First-principles data

According to r2SCAN meta-GGA, ordered Cd$_{0.25}$Zn$_{0.75}$Te in Pmm2 has an atomic volume of 30.1 Å^3/atom.
At the r2SCAN meta-GGA level, the Rh-Ag compound RhAg$_{4}$ in I4/m (+1.2% [001] uniaxial strain) shows an atomic volume of 16.5 Å^3/atom.
According to MACE-MPA-0 (machine-learned potential), the beryllium mercury tin arsenide BeHgSn$_{2}$As$_{4}$ in I-42m has an atomic volume of 25.8 Å^3/atom.
According to OFR2, the cesium potassium thallium chloride CsK$_{2}$TlCl$_{4}$ in P2/m (+1.6% (001) biaxial strain) has an atomic volume of 33.1 Å^3/atom.
At the DFT-LDA level, CaCuPN in P4/nmm shows an atomic volume of 13.6 Å^3/atom.
At the r2SCAN+SOC level, the Y-Hf-In compound YHfIn$_{2}$ in P4/mmm shows an atomic volume of 23.9 Å^3/atom.
At the GFN1-xTB (tight binding) level, the tin silicide SnSi$_{2}$ in I4$_{1}$/amd shows an atomic volume of 25.0 Å^3/atom.
At the PET-OMAD-S (machine-learned potential) level, Mg$_{2}$SiO$_{4}$ in P-3m1 (+2% (0001) biaxial strain) shows an atomic volume of 10.8 Å^3/atom. Measurements on unstrained Mg2SiO4 (Pnma) find a volume of 10.37 Å³/atom (diffraction).
At the BEEF-vdW level, the Ca-Pt-Sn compound Ca$_{2}$Pt$_{2}$Sn in Immm shows an atomic volume of 23.5 Å^3/atom.
At the PET-OMat-S (machine-learned potential) level, the tungsten vanadium carbide W$_{3}$VC$_{4}$ in Pmm2 shows an atomic volume of 10.3 Å^3/atom.
According to r2SCAN+SOC, SrMo$_{2}$SiGeC in P4mm has an atomic volume of 16.9 Å^3/atom.
At the PET-OMat-S (machine-learned potential) level, PbMgCd2TeSSe2 in P1 shows an atomic volume of 31.2 Å^3/atom.
At the HSE06 hybrid DFT level, BiSAt in P2$_{1}$/m shows an atomic volume of 40.0 Å^3/atom.
According to HSE06 hybrid DFT, CuAl2-type Ta$_{2}$Ni (-3% (001) biaxial strain) has an atomic volume of 14.8 Å^3/atom. Experimentally, unstrained Ta2Ni (I4/mcm) has a volume of 15.69 Å³/atom (diffraction).
According to PET-OMat-S+D3(BJ) (machine-learned potential), the indium gallium sulfide InGaS$_{3}$ in Cmc2$_{1}$ (-0.75% (010) biaxial strain) has an atomic volume of 22.0 Å^3/atom.
At the DFT-LDA level, ordered Sn$_{0.5}$Ge$_{0.25}$Si$_{0.25}$ in R3m (+1.5% (0001) biaxial strain) shows an atomic volume of 28.0 Å^3/atom.
At the DFT-LDA level, Hg2Mn2S3Te in Pm shows an atomic volume of 21.0 Å^3/atom.
At the DFT-LDA level, the Cu-Ti-Sn compound CuTiSn in P6$_{3}$mc shows an atomic volume of 15.8 Å^3/atom.
At the OFR2 level, SrO2 in Cmcm (+1% biaxial strain in the (001) plane) shows an atomic volume of 17.4 Å^3/atom. Measurements on unstrained SrO2 (I4/mmm) find a volume of 13.76 Å³/atom (diffraction).
At the Hartree-Fock+SOC level, Hg2SnSiAs4 in I-4 (+1% biaxial strain in the (001) plane) shows an atomic volume of 27.3 Å^3/atom.
According to PET-MAD-S 1.6 (machine-learned potential), the potassium zinc fluoride K$_{3}$ZnF$_{6}$ in P-1 (-3% (001) biaxial strain) has an atomic volume of 15.9 Å^3/atom.
At the rigid-ion Morse (force field) level, pseudobrookite MgTi$_{2}$O$_{5}$ shows an atomic volume of 11.7 Å^3/atom. As measured, it has a volume of 11.37 Å³/atom (diffraction).
According to DFT (PBEsol), CV$_{2}$ in P-3m1 (+1.2% [11-20] uniaxial strain) has an atomic volume of 10.5 Å^3/atom. In experiments on unstrained CV2 (Pbcn), the volume is 10.99 Å³/atom (diffraction).
At the HISS level, the Zr-Ru-Sn compound ZrRu$_{2}$Sn in Fm-3m shows an atomic volume of 16.3 Å^3/atom.